Simulation summary

Task: estimate the GGA-PBEsol result for NbRb3O8 [I-42m] (same cell size and shape as K3NbO8) (remark: without LO-TO splitting).
Answer: top zone-centre optical mode 921 cm^-1
When unstrained NbRb3O8 (I-42m) is measured, the highest zone-centre phonon is 838 cm⁻¹ (powder, Raman).

Q: What does r²SCAN give for TiAlLaO5 [C2/c] (-3% isotropic strain within the (001) plane)?
A: The calculated E_gap is 3.80 eV.

Task: estimate the GGA-PBEsol result for LiRh7 [Fm-3m].
Answer: atomic volume 13.2 Å^3/atom

Q: What does HSE give for HgAg2SiS2Se2 [Fmm2]?
A: The effective mass of electrons is 0.16 m0.

Task: estimate the MN12-SX result for C2H2Cl4 [P21/c] (at 1.5 GPa).
Answer: calculated E_gap 6.62 eV

Q: What does HSE give for Ag2CaBaAs2 [P-3m1] (+1.5% [11-20] uniaxial strain, lateral dimensions fixed)?
A: The average nearest-neighbor distance ⟨d_NN⟩ is 2.866 angstrom, the min. As–1NN distance is 2.646 angstrom and the d_max from As to its first coordination shell is 2.662 angstrom.

Q: What does GGA-PBEsol give for Cu5Ag3 [P2/m] (-1.5% isotropic strain within the (001) plane)?
A: The atomic volume is 13.4 Å^3/atom.

Q: What does HISS give for Nb2FeS6 [Cm] (ordered, space group Cm, 56% unlike pairs) (remark: doubtful: it includes the strain energy of another functional's geometry)?
A: The total energy minus that of the Cm configuration in which 67% of pairs are unlike is -21.04 meV per atom.

Task: estimate the PBEsol+D3(BJ) result for Sr3BaO4 [Cmmm] (remark: doubtful: it includes the strain energy of another functional's geometry).
Answer: ΔH_f -2.89 eV atom⁻¹

Q: What does HSE give for Mg2Ge5ZnO8 [P4mm] (at 2 GPa)?
A: The calculated minimum direct band gap is 1.933 eV and the optical transition energy (median) is 6.808 eV.

Task: estimate the HSE result for Pb4MgSSe4 [I4/m].
Answer: m_h* (harmonic average over directions) 0.213 m0

Task: estimate the r²SCAN result for Cr2N [I41/amd].
Answer: ρ_calc 7.005 g cm⁻³, average nearest-neighbor distance ⟨d_NN⟩ 1.924 angstrom, cell parameter a 3.903 angstrom, length of lattice vector c 7.343 angstrom and mean Cr-site bond distance (CN = 3) 1.944 angstrom
In experiments on Cr2N (P-31m), the density is 6.51 g/cm³ (X-ray density).

Q: What does r²SCAN give for AuLaO3 [Pm-3m]?
A: The atomic volume is 14.1 Å^3/atom.
In experiments on AuLaO3 (Pbcm), the volume is 15.02 Å³/atom (diffraction).

Q: What does GGA-PBEsol give for Sr6N2BiP [Fm-3m] (remark: doubtful: the gap is so narrow that the bands may be inverted)?
A: The effective mass of electrons is 0.20 m0.

Q: What does MACE-MPA-0 (machine-learned potential) give for AgW [Pm-3m] (12 GPa)?
A: The atomic volume is 15.8 Å^3/atom.

Q: What does SevenNet-0 (machine-learned potential) give for Ag8Nb [I4/mmm]?
A: The atomic volume is 17.9 Å^3/atom.

Task: estimate the r²SCAN result for InCsAs [C2/m] (remark: doubtful).
Answer: m_h* (harmonic average over directions) 1.303 m0

Task: estimate the HSE06+D3 result for C20H17ClN2O4 [P1] (at 2 GPa).
Answer: calculated minimum direct band gap 4.165 eV

Q: What does EAM (force field) give for CuPt4Ti [F-43m]?
A: The longitudinal acoustic velocity (polycrystalline average) is 3.528 km s⁻¹, the transverse sound velocity v_t of the polycrystalline aggregate is 1.395 km s⁻¹ and the θ_D^el is 188.7 K.

Task: estimate the SevenNet-l3i5 (machine-learned potential) result for Sc6Zn6SnGe2 [C2/m].
Answer: ΔH_f -0.51 eV atom⁻¹

Task: estimate the r2SCAN+D3(BJ) result for C6H8N2O3 [C2/c].
Answer: effective mass of electrons 3.40 m0

Task: estimate the WC result for NbCrBa2O6 [Fm-3m] (+1.6% [111] uniaxial strain) (remark: not the ground state).
Answer: magnetic moment 0.30 μB/atom

Q: What does r²SCAN give for HgCdSn2Se4 [P2/m]?
A: The mean Se-site bond distance (CN = 3) is 2.902 angstrom.

Q: What does MACE-MPA-0 (machine-learned potential) give for Sc3LaO6 [R-3] (remark: without LO-TO splitting)?
A: The top zone-centre optical mode is 585 cm^-1.